crystal & space group & system & theory & remark & result & observed \\
\hline
IrCo$_{2}$ & Immm, #71 & - & PET-OMat-S (machine-learned potential) & - & bulk elastic modulus 100 GPa & - \\
Na$_{2}$PdC$_{2}$ & P$\bar{3}$m1, #164 & (0001) in-plane biaxial strain of +1% & PET-OMat-S (machine-learned potential) & - & volume per atom 18.9 Å³ per atom & - \\
CdHgCl$_{4}$ & P$\bar{4}$m2, #115 & - & GW (G0W0 from PBEsol) & - & calculated bandgap energy 3.33 eV & - \\
Ir2NiCuAl4 & Cmmm & - & r2SCAN & doubtful: it includes the strain energy of another functional's geometry & formation energy per atom -0.76 eV/atom & - \\
Ti$_{3}$MoSi$_{3}$Ge & Pmm2, #25 & (001) in-plane biaxial strain of +2.4% & PET-MAD-S 1.6 (machine-learned potential) & - & volume per atom 15.2 Å³ per atom & - \\
In2BPSb2 & P3m1 & - & PET-OMAD-S (machine-learned potential) & - & formation energy per atom 0.22 eV/atom & - \\
CoNi3 & Cmmm & - & PBEsol & - & D(E) averaged from about 0.2 eV below to about 0.2 eV above E$_{F}$ 1.344 states/eV per atom; average v$_{F}$ 2.531 10⁵ m/s; DOS spin polarization near E$_{F}$ -77.40 %; largest local spin magnetic moment μ$_{spin}$ 1.754 μB & CoNi3 (Fm-3m): ordered moment 1.9 μB (for Co, neutron diffraction) \\
ZrTa & P$\bar{3}$m1, #164 & - & PBE & - & D(E) averaged from about 0.2 eV below to about 0.2 eV above E$_{F}$ 1.643 states/eV per atom; average v$_{F}$ 2.707 10⁵ m/s & - \\
w-boron arsenide & - & - & GW (G0W0 from PBEsol) & - & calculated E$_{g}$ (direct) 2.939 eV & BAs (zinc blende, F-43m): smallest direct gap 4.12 eV (300 K, spectroscopic ellipsometry) \\
InVO4 & I41/amd & on the lattice of LuVO4 & PBEsol & - & static dielectric constant ε$_{0}$ 17.5 & - \\
HfZrSi2O8 & I-4m2 & - & PBEsol & - & volume per atom 10.8 Å³ per atom & - \\
SiSn & Pm$\bar{3}$m, #221 & at p = 2 GPa & r2SCAN & - & D(E) averaged from about 0.2 eV below to about 0.2 eV above E$_{F}$ 0.489 states/eV per atom; average v$_{F}$ 15.62 10⁵ m/s; ΔH relative to I$\bar{4}$m2 195.8 meV/atom & - \\
LaPtSb & F-43m & - & PBEsol & - & formation energy per atom -1.15 eV/atom & - \\
InGa3Te4 & P3m1 & - & LDA & - & volume per atom 30.4 Å³ per atom & - \\
HfMoN2 & P-6m2 & -4.5% biaxial strain in the (0001) plane & PBE & - & volume per atom 12.0 Å³ per atom & - \\
Ru$_{2}$SnSeS$_{2}$ & Pc, #7 & (010) in-plane biaxial strain of -1% & PBE & - & longest Ru bond length in the first coordination shell 2.778 angstrom; out-of-plane strain normal to (010) 0.528 % & - \\
Cd$_{5}$SeTe$_{4}$ & C2/m, #12 & - & WC & - & D(E) averaged from about 0.2 eV below to about 0.2 eV above E$_{F}$ 0.332 states/eV per atom & - \\
HfZrSiGe & Pm, #6 & (001) in-plane biaxial strain of -1% & r2SCAN & - & a-axis length 5.267 angstrom; unit-cell parameter b 3.745 angstrom; c-axis lattice parameter 7.600 angstrom; density 8.739 g/cm3; mean nearest-neighbour distance 2.597 angstrom; minimum first-shell distance around Zr 2.690 angstrom & - \\
HfNb5N6 & Cmmm & - & PET-OMAD-S (machine-learned potential) & - & formation energy per atom -1.32 eV/atom & - \\
InP & P-6m2 & - & PBEsol & - & bulk elastic modulus 74 GPa & InP (zincblende, F-43m): bulk modulus 71.1 GPa (300 K, derived from measured elastic constants, ultrasonic wave velocity) \\
Rb$_{3}$LiO$_{2}$ & Pn$\bar{3}$m, #224 & - & r2SCAN & - & volume per atom 22.8 Å³ per atom & - \\
Rb$_{4}$GeS$_{4}$ & P$\bar{4}$3m, #215 & biaxially strained by -4.5% in the (001) plane, cell otherwise fixed & HSE06@PBE & - & calculated E$_{g}$ (direct) 3.718 eV & - \\
AlInN$_{2}$ & P3m1, #156 & - & PBEsol & - & volume per atom 12.1 Å³ per atom & - \\
VRuSi & F$\bar{4}$3m, #216 & - & PBEsol & without LO-TO splitting & highest phonon wavenumber at q = 0 (without LO–TO splitting) 292 cm-1 & - \\
Sn$_{5}$MgO$_{6}$ & P4mm, #99 & - & optB88-vdW & doubtful: it includes the strain energy of another functional's geometry & formation energy per atom -1.68 eV/atom & - \\
fcc nickel & - & (001) in-plane biaxial strain of -0.75% & PBEsol & - & net magnetic moment μ 0.67 Bohr magnetons per atom & unstrained Ni (fcc, Fm-3m): saturation moment per atom 0.604 μB (0 K) \\
RbKTiCl$_{6}$ & F$\bar{4}$3m, #216 & - & GW (G0W0 from PBEsol) & - & calculated bandgap energy 4.70 eV & - \\
AlGaCdS$_{4}$ & - & two-dimensional crystal, lattice parameters set to AlGaMgS$_{4}$ values & PBE & - & mean nearest-neighbour distance 2.389 angstrom; out-of-plane distance between the outermost atoms 9.612 angstrom; Cd-site bond length averaged over the 3 nearest neighbours 2.429 angstrom & - \\
In2GaAlO6 & Cm & - & MACE-MPA-0 (machine-learned potential) & - & Voigt–Reuss–Hill shear modulus 40.34 GPa; aggregate Young's modulus Y (VRH) 110.8 GPa & - \\
HCrSe$_{2}$ & Cmcm, #63 & - & LDA & - & net magnetic moment μ 0.75 Bohr magnetons per atom & - \\
MgZnO$_{2}$ & P3m1, #156 & biaxially strained by +2% in the (0001) plane, cell otherwise fixed & PBE0@PBE & - & calculated E$_{g}$ (direct) 3.995 eV & MgZnO2 (alloy, P63mc): band gap 4.5 eV (film) \\
HfSn2SiO8 & Pmmm & +2% biaxial strain in the (001) plane, other dimensions held & r2SCAN & - & m$_{h}$* (harmonic average over directions) 2.069 mₑ; strain energy per atom 16.83 meV/atom; ⟨σ$_{∥}$⟩ (tension positive) 11.92 GPa & - \\